DFT results

Calculations on the (110) surface of Bi2Ge2O7 in C2/m (5.7 Å film) with HSE12 yield an electron affinity (EA) of 3.24 eV.
With PBEsol, we obtain for the (10-10) NTaW surface in No. 157 (4.5 Å thick) a DOS within ~0.2 eV of E_F of 1.028 states/eV per atom.
When undoped P2Zn (beta, monoclinic, P21/c) is measured, the band gap is 1.6 eV (exciton optical spectroscopy). With HSE06, we obtain for a gold dopant on a phosphorus site (site 4 of 4) in beta-P2Zn (1 in every 16 substituted) a calculated largest spacing between adjacent energy levels near the Fermi level of 0.543 eV and a calculated highest occupied to lowest unoccupied eigenvalue gap of 0.543 eV.
Calculations on a (10-10) film of Mg3RhCu2In3 (about 13 Å thick (on the ordered crystal's own axes), with Ga for the outermost In) with PBEsol yield a calculated E_g of 0.00 eV.
With PBEsol, we obtain for the (100) Al2MoO6 surface in No. 136 (6.7 Å thick) a calculated direct gap E_g,dir of 0.681 eV.
Calculations on Al3NbPtW in No. 160 with HSE06 yield a G_Hill of 129.0 GPa, an E_VRH of 318.3 GPa, a ΔH_mix relative to W2PtAl3 (R-3m) and Nb2PtAl3 (R-3m) of -39.25 meV atom⁻¹, a ν_H of 0.234, a longitudinal wave speed c_L in a polycrystal of 6.035 km/s and a v_t (polycrystal) of 3.557 km/s.
Calculations on the (010) surface of In4NP2As in Cm (4.0 Å film) with r2SCAN+rVV10 yield an ionization potential of 5.67 eV.
As measured, Cu0.6Au0.4 (alloy) has a mean surface energy of 0.93 J/m² (1123 K). Calculations on the (0001) Au2Cu3 surface in No. 166 (7.1 Å thick) with HSE06 (remark: doubtful: it includes the strain energy of another functional's geometry) yield a γ_surf of 1.20 J/m2.
Calculations on HfNi6Zn in No. 187 with HSE06 yield a magnetic moment of 0.22 μB/atom.
With SevenNet-0 (machine-learned potential), we obtain for La2LuNbO7 in No. 40 a ΔE_f of -3.34 eV per atom.
With HSE06, we obtain for P substituting for O in pyrite-type PbO2 in Pa-3 (1 in 16) a calculated highest occupied to lowest unoccupied eigenvalue gap of 0.000 eV.
With PBEsol, we obtain for a neutral platinum-on-indium antisite in InPt2SrZn in No. 119 (supercell size: 25 atoms) a DOS within ~0.4 eV of E_F of 0.432 states/eV per atom.
With MACE-MPA-0 (machine-learned potential), we obtain for a neutral missing vanadium atom in AlIrV6 in No. 200 (32-site supercell, all Δμ = 0 relative to the elemental phases) a formation energy E_f of 2.61 eV.
Calculations on a neutral O vacancy (next to 1 Nb and 1 Sc) in Ba3ScNb2O9 in P-3m1 (30-atom cell, from the pure elements) with HSE06 (remark: doubtful: it includes the strain energy of another functional's geometry) yield a formation energy E_f of 6.56 eV.
Calculations on Ge2MoNb2 in No. 127 with vdW-DF2 yield a DOS within ~0.4 eV of E_F of 0.745 states/eV per atom.
Calculations on a neutral missing strontium atom in Ge2LaRu2Sr in No. 99 (24-site supercell, all Δμ = 0 relative to the elemental phases) with PBEsol yield a formation energy E_f of 2.20 eV.
With HISS, we obtain for a (10-11)-oriented surface of Gadox (Gd2O2S) (5.9 Å thick) an electron affinity (EA) of 1.44 eV.
With PBEsol, we obtain for As2CoU in No. 129 (remark: doubtful) a DOS within ~0.4 eV of E_F of 1.585 states/eV per atom.
Calculations on the (100) Ba2Cu2O3 surface in No. 12 (19.4 Å thick) with HSE06 yield an electron affinity (EA) of 1.17 eV.
Calculations on the (001) surface of VMo2 in P21/m (14.9 Å film) with rMS-RPBEl yield a calculated E_g of 0.00 eV.
With PBEsol, we obtain for the (100) AlCu2Pt surface in No. 119 (5.6 Å thick) a γ_surf of 1.89 J/m2.
Calculations on a bismuth dopant on a germanium site in GeHf2Sb in No. 194 (1 in every 8 substituted) with PBEsol yield a substitution energy of 1.51 eV.
Calculations on the (110) Ir3Sc2Y surface in No. 123 (9.2 Å thick) with r2SCAN yield an average nearest-neighbor distance ⟨d_NN⟩ of 2.749 angstrom, a separation of the film's two opposite outermost atomic planes of 7.511 angstrom and a minimum nearest-neighbour distance of 2.671 angstrom.
Calculations on CaGe4Rh4Y in No. 65 with LDA yield a DOS within ~0.4 eV of E_F of 0.455 states/eV per atom.